First-principles data

We ran PET-OMAD-S (machine-learned potential) on monoclinic GeHf₂N₄ [Pm, no. 6] and found that its lowest optical phonon at the zone centre (negative if imaginary) is -179.9 cm⁻¹.

We ran PBE+D3 on trigonal As₅Ga₅InP [P3m1, no. 156] (remark: doubtful: it includes the strain energy of another functional's geometry) and found that its formation energy is -0.32 eV per atom.

We ran PET-OMAD-S+D3(BJ) (machine-learned potential) on monoclinic AlAs₅Ga₇P₃ [Cm, no. 8] and found that its bulk modulus is 75 GPa.

When marcasite-type ruthenium diphosphide (+1.5% equibiaxial strain in (100)) is calculated with PBEsol, the calculated smallest direct gap is 0.966 eV.

We ran PBE on tetragonal H₄Li₂Pt [I4/mmm, no. 139] and found that its elastic constant C13 is 8.04 GPa, its elastic constant C33 is 67.26 GPa, its elastic constant C44 is 8.58 GPa, its Poisson's ratio (Hill average) is 0.275, its longitudinal speed of sound in a polycrystal is 3.138 km/s and its transverse speed of sound in a polycrystal is 1.749 km/s.

In the lab, NaFeF3 (Cmcm) shows a volume of 11.95 Å³/atom (300 K, diffraction). We ran PBEsol on orthorhombic sodium iron trifluoride [Cmcm, no. 63] (ferromagnetic configuration) and found that its volume is 11.4 Å³ per atom.

When monoclinic yttrium tantalate [P2₁/c, no. 14] is calculated with r2SCAN, the hole mass (harmonic mean over directions) is 3.210 m_e.

When tetragonal Al₂HfO₆Sr [P4/mmm, no. 123] is calculated with r2SCAN, the formation energy is -3.20 eV per atom.

We ran PBEsol on SiO2 [P6222] (+1% uniaxial strain along [0001]) (remark: doubtful) and found that its hole mass (harmonic mean over directions) is 2.896 m_e.

When monoclinic HfSi₄Ti₂Zr [Pm, no. 6] (-1% equibiaxial strain in (001)) is calculated with PBE, the lattice constant a is 5.111 Å, the lattice constant b is 3.681 Å, the lattice constant c is 6.843 Å, the density is 6.163 g/cm³, the mean distance to the nearest neighbour is 2.527 Å and the shortest distance from Hf to its first shell of neighbours is 2.646 Å.

We ran HSE06@PBE on monoclinic ordered WSe₁.₅S₀.₅ [Cm, no. 8] (-1.5% equibiaxial strain in (100)) and found that its calculated band gap is 1.35 eV.

When monoclinic Ag₃Au₂Bi₂In₅ [Cm, no. 8] is calculated with revPBE (remark: doubtful: it includes the strain energy of another functional's geometry), the formation energy is 0.04 eV per atom.

When orthorhombic FeNbO₂Se₂ [Cmmm, no. 65] is calculated with PBEsol (remark: not the ground state), the density is 6.025 g/cm³, the mean distance to the nearest neighbour is 2.159 Å, the lattice constant a is 6.831 Å, the lattice constant b is 8.961 Å, the lattice constant c is 3.050 Å and the mean distance from the Fe site to its 2 nearest neighbours is 2.135 Å.

We ran TPSS on Pb2HfTiO6 [P4mm] (remark: doubtful) and found that its electron effective mass is 1.00 electron masses.

When WNi2Al [Fm-3m] (at 4 GPa) is calculated with PBEsol, the density of states within about 0.2 eV of the Fermi level is 0.637 states/eV per atom.

Experiment gives AsI3 (hR8, R-3) at ambient pressure a = 7.18 Å. Experiment gives AsI3 (hexagonal, R-3) at ambient pressure a density of 4.73 g/cm³ (298 K). When rhombohedral arsenic triiodide [R3̄, no. 148] (pressure: 1 GPa) is calculated with r2SCAN+D3(BJ), the lattice constant a is 7.033 Å, the lattice constant c is 19.78 Å, the density is 5.358 g/cm³, the mean distance to the nearest neighbour is 2.759 Å and the shortest distance from As to its first shell of neighbours is 2.759 Å.

We ran r2SCAN on chalcopyrite zinc tin phosphide and found that its electron effective mass is 0.10 electron masses.

We ran r2SCAN on hexagonal AlBiO₆Sc₂ [P6̄m2, no. 187] and found that its hole mass (harmonic mean over directions) is 0.880 m_e.

We ran r2SCAN on Ta3NbC4 [C2/m] (+1.6% uniaxial strain along [010]) and found that its lattice constant a is 10.44 Å, its lattice constant b is 3.211 Å, its lattice constant c is 5.462 Å, its density is 12.59 g/cm³, its mean distance to the nearest neighbour is 2.228 Å and its shortest distance from Ta to its first shell of neighbours is 2.221 Å.

We ran PBEsol on trigonal BaK₂S₂ [P3̄m1, no. 164] (-0.5% strain applied along the [112̄0] axis) and found that its volume is 31.6 Å³ per atom.

When unstrained CdCl2 (R-3m) is measured, the band gap is 6.4 eV (single crystal, near-normal-incidence reflectance). We ran GLLB-SC on rhombohedral cadmium chloride [R3̄m, no. 166] (+3% equibiaxial strain in (0001)) and found that its calculated smallest direct gap is 5.678 eV.

We ran B3LYP on tetragonal PTO (+2% equibiaxial strain in (001)) and found that its calculated band gap is 3.22 eV.

In the lab, Nb2O5 (orthorhombic, Pbam) shows a band gap of 3.5 eV. When orthorhombic niobium(V) oxide [Pmmn, no. 59] is calculated with HSE06, the calculated smallest direct gap is 4.453 eV.

In the lab, unstrained ZrN (phase not stated) shows a density of 7.09 g/cm³ (cubic). When hexagonal zirconium nitride [P6₃/mmc, no. 194] (+1.5% equibiaxial strain in (101̄0)) is calculated with PBE, the lattice constant c is 5.578 Å, the density is 7.045 g/cm³, the mean distance to the nearest neighbour is 2.295 Å, the shortest distance from N to its first shell of neighbours is 2.295 Å, the longest distance from N to its first shell of neighbours is 2.328 Å and the strain normal to the (10-10) plane is -0.812 %.

When orthorhombic B₄MnTb [Pbam, no. 55] is calculated with PBE, the formation energy is -0.64 eV per atom.

When In3AlGaP5 [Cm] is calculated with MACE-MPA-0 (machine-learned potential) (remark: without LO-TO splitting), the highest zone-center phonon is 402 cm⁻¹.

When orthorhombic O₆PbSrZr₂ [Pmm2, no. 25] (uniaxial ε_[010] = -3.6%, ε_⊥ = 0) is calculated with MACE-MPA-0+D3(BJ) (machine-learned potential), the energy relative to the unstrained cell is 15.93 meV/atom and the uniaxial stress, positive in tension is -9.765 GPa.

When rhombohedral GaInMgO₄ [R3m, no. 160] is calculated with PBEsol, the volume is 11.7 Å³ per atom.

When rhombohedral CGeSn₂ [R3m, no. 160] (+0.75% equibiaxial strain in (0001)) is calculated with LDA, the density of states within about 0.2 eV of the Fermi level is 0.180 states/eV per atom, the energy relative to the unstrained cell is 0.936 meV/atom and the mean in-plane stress, positive in tension is 1.062 GPa.

When trigonal CSiSnTa [P3m1, no. 156] is calculated with PBEsol, the density of states within about 0.4 eV of the Fermi level is 0.669 states/eV per atom.

When cubic ordered Rb₀.₅K₀.₅Au [Fm3̄m, no. 225] (pressure: 1 GPa) is calculated with optB88-vdW, the volume is 29.4 Å³ per atom.

We ran PBEsol on hexagonal B₂La [P6/mmm, no. 191] (+3% equibiaxial strain in (112̄0), other strain components zero) and found that its lowest optical phonon at the zone centre (negative if imaginary) is 248.4 cm⁻¹.